First-principles data

When corundum-type diindium trioxide ((11$\bar{2}$0)-plane biaxial strain: -0.75%) is calculated with LDA, the calculated minimum direct band gap is 1.170 eV. When unstrained In2O3 (Ia-3) is measured, the optical gap is 3.7 eV.
We ran PBEsol on Ge$_{2}$STe in Cm (+1.5% (100) biaxial strain, out-of-plane dimension fixed) and found that its strain-induced change in total energy is 4.054 meV/atom and its mean in-plane normal stress in the tension-positive convention is 1.861 GPa.
When La$_{4}$Ti$_{3}$O$_{12}$ in R$\bar{3}$ (+2.25% (0001) biaxial strain, out-of-plane dimension fixed) is calculated with DD-RSH-CAM, the calculated band gap E$_{g}$ is 5.5 eV. Experimentally, unstrained La4Ti3O12 (R-3) has a band gap of 3.9 eV (powder, diffuse reflectance).
We ran HSE06 on HfNbC$_{2}$ in R$\bar{3}$m ((11$\bar{2}$0)-plane biaxial strain: +3%) and found that its calculated band gap E$_{g}$ is 0.0 eV.
When Au$_{4}$SnSb in P4mm is calculated with HSE06 (remark: doubtful: it relaxed to a cell whose proportions differ from the given one's by over 8%), the calculated band gap E$_{g}$ is 0.0 eV.
We ran PET-OMAD-S (machine-learned potential) on BaCaCu$_{2}$Ga$_{2}$ in P$\bar{3}$m1 and found that its average volume per atom is 22 Å³ per atom.
We ran r2SCAN on NbAl$_{2}$C$_{2}$ in R$\bar{3}$m and found that its calculated density is 4.771 g cm⁻³, its average nearest-neighbour interatomic distance is 2.091 Å, its lattice constant a is 3.104 Å, its c-axis length is 21.38 Å and its avg. NN distance at the Al site (3 neighbors) is 2.048 Å.
We ran PBEsol on ZnLaNi$_{2}$As$_{2}$ in P$\bar{3}$m1 and found that its basal-plane ρλ is 15.27 10⁻¹⁶ Ω m², its out-of-plane (c-axis) ρλ product is 16.07 10⁻¹⁶ Ω m², its ν$_{VRH}$ is 0.339, its polycrystalline P-wave velocity is 4.715 km s⁻¹, its polycrystalline transverse sound velocity is 2.327 km s⁻¹ and its Debye temperature from elastic constants is 306.4 K.